First-principles data

## Rb2PbZnF6 [Fm-3m], at 7.5 GPa
r2SCAN+rVV10 results
mean atomic volume: 15.6 Å3/atom

## In2GaSb2As [P3m1]
vdW-DF-C09 results
mean atomic volume: 31.1 Å3/atom

## ZrMoTiTe6 [R3]
rVV10 results
mean atomic volume: 28.6 Å3/atom

## ordered SnS0.2Se0.6Te0.2 [R3m]
DFT-HSE06 results
mean atomic volume: 28.1 Å3/atom

## ordered Sr0.5Ca0.5Ir2Ge2 [Cmmm]
optB88-vdW results
mean atomic volume: 19.0 Å3/atom

## K2HfF4BrCl [Cm], at 6 GPa
SevenNet-0 (machine-learned potential) results
mean atomic volume: 18.1 Å3/atom

## TaAu [P4/nmm], -1.2% uniaxial strain along [100]
DFT-HSE06 results
mean atomic volume: 17.5 Å3/atom

## PtAgCu [P3m1]
DFT-PBEsol results
mean atomic volume: 14.4 Å3/atom

## NbPtAg4 [F-43m]
DFT-HSE06 results
mean atomic volume: 17.2 Å3/atom

## half-Heusler ScPdSb, +1% biaxial strain in the (001) plane
vdW-DF-C09 results
mean atomic volume: 21.2 Å3/atom

## Be2PAt [I-42d]
DFT-PBEsol results
mean atomic volume: 20.3 Å3/atom

## BaTaNbF6 [P312]
optPBE-vdW results
mean atomic volume: 15.5 Å3/atom

## YScAu2Ge2 [P3m1]
DFT-PBEsol results
mean atomic volume: 19.2 Å3/atom

## AgIrCu [P4/nmm]
DFT-PBEsol results
mean atomic volume: 14.0 Å3/atom

## CsRbH4P2 [Pm]
r2SCAN+rVV10 results
mean atomic volume: 23.9 Å3/atom

## Sc4Au6LiCu [I4mm]
DFT-PBEsol results
mean atomic volume: 17.3 Å3/atom

## Cu3Au-type Pt3In
PET-OMAD-S (machine-learned potential) results
mean atomic volume: 15.9 Å3/atom
expt.: volume 15.86 Å³/atom (diffraction)

## Sr2PbO4-type Cd2SnO4, +1.2% biaxial strain in the (100) plane
MACE-MPA-0 (machine-learned potential) results
mean atomic volume: 13.4 Å3/atom
expt.: unstrained Cd2SnO4 (Pbam): volume 12.51 Å³/atom (diffraction)

## ordered Cs2PtSTe0.5Se0.5 [Cm], at 8 GPa
DFT-r2SCAN results
mean atomic volume: 27.1 Å3/atom

## Zn2P [C2/m]
DFT-HSE06 results
mean atomic volume: 16.3 Å3/atom

## Hf3N2 [C2/m]
SCAN+rVV10 results
mean atomic volume: 13.5 Å3/atom

## ScCuS2 [P3m1]
DFT-HSE06 results
mean atomic volume: 18.4 Å3/atom
expt.: volume 18.40 Å³/atom (diffraction)

## Sn2SSeTe2 [P3m1]
vdW-DF-cx results
mean atomic volume: 27.4 Å3/atom

## Sc3C2 [R-3m]
DFT-HSE06 results
mean atomic volume: 16.9 Å3/atom

## CuNi3In4 [Im-3m]
r2SCAN+rVV10 results
mean atomic volume: 15.2 Å3/atom

## SrLaRu [Cmcm]
DFT-HSE06 results
mean atomic volume: 32.1 Å3/atom

## BaBi2S4 [R-3m]
r2SCAN+rVV10+SOC results
mean atomic volume: 27.7 Å3/atom

## LaScNi2Al2 [P-3m1]
DFT-HSE06 results
mean atomic volume: 18.9 Å3/atom

## ordered Ta0.2Nb0.8 [I4/m]
DFT-HSE06 results
mean atomic volume: 17.9 Å3/atom

## NaLiTiTeO6 [R3]
DFT-r2SCAN results
mean atomic volume: 11.7 Å3/atom

## RuCu5 [Cmmm]
DFT-PBEsol results
mean atomic volume: 11.8 Å3/atom

## CsK2OCl [P4/mbm]
DFT (LDA) results
mean atomic volume: 27.1 Å3/atom